formula; space group; system; method; remark; result; experimental value
ScInGaN3; Imm2; -; DFT-PBEsol; -; static dielectric constant 12; -
GeSb2Te4; -; two-dimensional crystal; DFT-HSE06; doubtful; ionization potential 5.2 eV; -
Pd8In3Sb (palladium indium antimonide); No. 187; -; DFT-PBE; -; volume 17 Å³/atom; -
10H-SiC; P3m1; -2% uniaxial strain along [0001]; DFT-PBEsol; -; calculated smallest direct gap 3.017 eV; unstrained SiC (cubic, F-43m): smallest direct gap = 6.0 eV (300 K)
spinel MgRh2O4; -; -; DFT-HSE06; -; calculated smallest direct gap 3.149 eV; -
Hf3S4Se2; -; two-dimensional crystal, in-plane εxx = εyy = +0.75%; PET-OMAD-S+D3(BJ) (machine-learned potential); -; "energy relative to the unstrained cell 1.060 meV/atom; mean in-plane stress, positive in tension 0.601 N/m"; -
intermetallic NbFeBi; No. 216; in the NbFeSb lattice; WC; -; largest spin moment on one atom 0.000 μB; -
K2NiInF7; Ima2; -; DFT-r2SCAN; -; largest spin moment on one atom 1.770 μB; -
Y3CCl5; No. 189; -; rSCAN; -; electron effective mass 0.48 m_e; -
intermetallic NiCd3; No. 221; -; DFT-PBEsol; -; volume 17 Å³/atom; -
Mg2Zn3S4Se; No. 160; -; DFT-PBEsol; -; volume 21 Å³/atom; -
ordered InP0.75As0.25; No. 166; under biaxial strain of -2.4% in the (10-10) plane; GFN1-xTB (tight binding); -; "energy relative to the unstrained cell 8.011 meV/atom; mean in-plane stress, positive in tension -2.776 GPa"; -
ThTe2 (thorium telluride); No. 62; -; DFT-PBEsol; -; volume 30 Å³/atom; -
As2Te3; -; sheet, +0.8% biaxial strain in its plane; LDA+SOC; -; ionization potential 5.0 eV; -
intermetallic CeNi4Cd; No. 216; -1.5% [001] uniaxial strain; DFT-PBE; -; "density 9.127 g/cm³; mean distance to the nearest neighbour 2.618 Å; shortest distance from Cd to its first shell of neighbours 2.903 Å; longest distance from Cd to its first shell of neighbours 3.065 Å; mean transverse strain 0.562 %"; -
CsRbTiCl6 (cesium rubidium titanium chloride); No. 216; -; DFT (LDA); doubtful; electron effective mass 2.21 m_e; -
Si2GeO6; No. 5; under biaxial strain of +0.8% in the (001) plane; B3LYP; -; calculated smallest direct gap 7.212 eV; -
MgZr2N3I; No. 123; -; PET-OMAD-S (machine-learned potential); -; "shear modulus (Hill average) 59.36 GPa; Young's modulus (Hill average) 150.8 GPa; elastic constant C11 299.3 GPa; elastic constant C12 122.4 GPa; elastic constant C13 26.12 GPa; elastic constant C33 143.7 GPa"; -
Zn3HgSeSTe2; No. 156; -; Stillinger-Weber (force field); -; "shear modulus (Hill average) 26.90 GPa; Young's modulus (Hill average) 72.11 GPa; elastic constant C11 121.1 GPa; elastic constant C12 64.03 GPa; elastic constant C13 51.22 GPa; elastic constant C33 107.0 GPa"; -
In3GaTe2S2; No. 156; under biaxial strain of -0.75% in the (0001) plane; PET-MAD-S 1.6+D3(BJ) (machine-learned potential); -; "energy relative to the unstrained cell 0.886 meV/atom; mean in-plane stress, positive in tension -0.650 GPa"; -
intermetallic YAgMg; No. 189; in the YAgGe lattice; DFT-r2SCAN; -; density of states within about 0.2 eV of the Fermi level 0.879 states/eV per atom; -
InAlP2; R3m; +2% biaxial strain in the (0001) plane, other dimensions held; HSE03; -; calculated band gap 1.7 eV; In0.5Al0.5P (zincblende random alloy, F-43m): smallest direct gap = 2.6 eV (film, low-temperature optical absorption)
Ti2CS2; No. 139; (001)-plane biaxial strain: +1%, cell clamped out of plane; optB88-vdW; -; "energy relative to the unstrained cell 3.833 meV/atom; mean in-plane stress, positive in tension 3.286 GPa"; -
cubic CaAuBi; -; -; DFT-PBEsol; -; volume 27 Å³/atom; volume = 26.80 Å³/atom (diffraction)